We ran LDA on HgZnSSe (P3m1) and found that its G_Hill is 21.34 GPa, its aggregate Young's modulus Y (VRH) is 57.73 GPa, its C11 is 86.21 GPa, its C12 is 48.80 GPa, its C13 is 48.68 GPa and its C33 is 132.4 GPa.

When ordered Ga0.5Al0.5N (R3m, No. 160) (under biaxial strain of -1.6% in the (0001) plane) is calculated with PBE, the hole conductivity effective mass (directional harmonic mean) is 0.511 m_0.

We ran PET-MAD-S 1.6 (machine-learned potential) on TiRuAgAl (I-4m2) and found that its C44 is 68.57 GPa and its Poisson's ratio νH in the Hill approximation is 0.383.

When RuCuAl2 (P4/mmm) is calculated with PET-OMat-S (machine-learned potential), the heat of formation is -0.52 eV per atom.

When ordered GaP0.5Sb0.5 (P-4m2, No. 115) (lattice parameters set to Ga2PAs values) is calculated with LDA, the calculated Eg is 0.34 eV.

We ran PBEsol on CoVSi (F-43m, No. 216) and found that its volume is 12.9 Å³/atom. In the lab, CoVSi (Pnma) shows a volume of 12.23 Å³/atom (293 K, diffraction).

When GaAlAu (R-3m, No. 166) (2/2 superlattice) is calculated with PBEsol, the bulk resistivity × MFP, directional mean is 10.05 10⁻¹⁶ Ω m², the ρ0λ within the basal plane is 9.997 10⁻¹⁶ Ω m², the ρ0 × λ (∥ c) is 10.17 10⁻¹⁶ Ω m², the Poisson's ratio νH in the Hill approximation is 0.369, the polycrystalline longitudinal elastic wave velocity vl is 4.025 km s⁻¹ and the isotropic aggregate VS is 1.832 km s⁻¹.

We ran r2SCAN on rutile-type OsO2 (under biaxial strain of +2% in the (001) plane) and found that its electronic density of states near the Fermi level (within about 0.2 eV) is 0.445 states/eV per atom, its ħω_p (directional average) is 3.314 eV, its in-plane Drude plasma frequency is 3.393 eV, its ħω_p,c is 3.149 eV, its bulk resistivity × MFP, directional mean is 16.68 10⁻¹⁶ Ω m² and its ρ0λ within the basal plane is 15.90 10⁻¹⁶ Ω m².

When ilmenite NaSbO3 (R-3, No. 148) is calculated with PBEsol, the C33 is 88.36 GPa, the C44 is 21.10 GPa, the Poisson's ratio νH in the Hill approximation is 0.294, the polycrystalline longitudinal elastic wave velocity vl is 5.133 km s⁻¹, the isotropic aggregate VS is 2.774 km s⁻¹ and the Debye temperature ΘD from the average sound velocity is 390.3 K.

We ran SevenNet-l3i5 (machine-learned potential) on Co2RuTa (P4/mmm, No. 123) (remark: without LO-TO splitting) and found that its highest Γ-point phonon frequency is 222 cm-1.

We ran r2SCAN on KLi2Sb (Fm-3m) and found that its calculated density is 3.114 g/cm^3, its average nearest-neighbor distance is 3.116 Å, its lattice parameter a is 7.196 Å and its average distance from the K site to its 8 nearest neighbors is 3.116 Å.

We ran LDA on In2ScYN4 (P4mm, No. 99) (remark: doubtful: it includes the strain energy of another functional's geometry) and found that its heat of formation is -1.11 eV per atom.

When GaAlP2 (P3m1) (-1% biaxial strain in the (0001) plane) is calculated with PBEsol, the incompressibility is 91 GPa.

We ran SevenNet-l3i5 (machine-learned potential) on ZnTe (+1.6% (001) biaxial strain, out-of-plane dimension fixed) and found that its E(ε) − E(0) is 4.404 meV per atom and its mean biaxial stress (tension positive) is 1.445 GPa.

We ran PET-OMAD-S (machine-learned potential) on AgTi2 (I4/mmm, No. 139) and found that its C44 is 65.85 GPa, its Poisson's ratio νH in the Hill approximation is 0.362, its polycrystalline longitudinal elastic wave velocity vl is 4.633 km s⁻¹, its isotropic aggregate VS is 2.155 km s⁻¹ and its Debye temperature ΘD from the average sound velocity is 283.7 K.

When PbSnNb6 (Pm-3, No. 200) is calculated with r2SCAN, the calculated density is 9.713 g/cm^3, the average nearest-neighbor distance is 2.707 Å, the lattice parameter a is 5.325 Å, the mean interatomic distance between tin and its 12 nearest neighbouring atoms is 2.967 Å and the mean interatomic distance between lead and its 12 nearest neighbouring atoms is 2.987 Å.

We ran PBEsol on CuNb (P6_3/mmc, No. 194) and found that its volume is 16.0 Å³/atom.

When rock-salt TaC (Fm-3m) (at 8 GPa) is calculated with revTPSS, the electronic density of states near the Fermi level (within about 0.2 eV) is 0.300 states/eV per atom and the average electron speed at the Fermi level is 10.03 10⁵ m/s.

When CdTe (under biaxial strain of +2.4% in the (001) plane) is calculated with PBEsol, the Poisson's ratio νH in the Hill approximation is 0.338, the polycrystalline longitudinal elastic wave velocity vl is 3.170 km s⁻¹, the isotropic aggregate VS is 1.569 km s⁻¹ and the Debye temperature ΘD from the average sound velocity is 160.5 K. Experimentally, unstrained CdTe (sphalerite, F-43m) has a Debye temperature of 158 K (best fit to thermal property data). Experimentally, unstrained CdTe (zincblende, F-43m) has a Poisson's ratio of 0.41, a longitudinal speed of sound of 3.4 km/s (300 K) and a transverse speed of sound of 1.7 km/s (300 K).

We ran PBE on TaHfSi (Ima2, No. 46) and found that its electronic density of states near the Fermi level (within about 0.2 eV) is 0.540 states/eV per atom.

When zinc-blende AlP (F-43m) (-1% biaxial strain in the (001) plane) is calculated with r2SCAN, the volume is 20.3 Å³/atom.

When α-AlH3 (under biaxial strain of -1% in the (10-10) plane) is calculated with PBEsol, the lattice parameter c is 11.62 Å, the calculated density is 1.610 g/cm^3, the average nearest-neighbor distance is 1.717 Å, the shortest Al nearest-neighbour distance is 1.715 Å, the maximum distance from Al to its first-shell neighbors is 1.721 Å and the relative change in the (10-10) interplanar spacing is 0.235 %. As measured, unstrained AlH3 (hexagonal, R-3c) has c = 11.81 Å. As measured, unstrained AlH3 (α, R-3c) has a density of 1.477 g/cm³.

We ran PBEsol on yuanjiangite (SnAu) (under biaxial strain of +0.8% in the (11-20) plane) and found that its EPC constant λ is 0.490 and its mean free path of electrons at 300 K is 10.45 nm.

We ran PBEsol+D3(BJ) on zinc-blende CdSe and found that its hole conductivity effective mass (directional harmonic mean) is 0.124 m_0. Experimentally, CdSe (P63mc) has a hole mass of 0.6 m_e.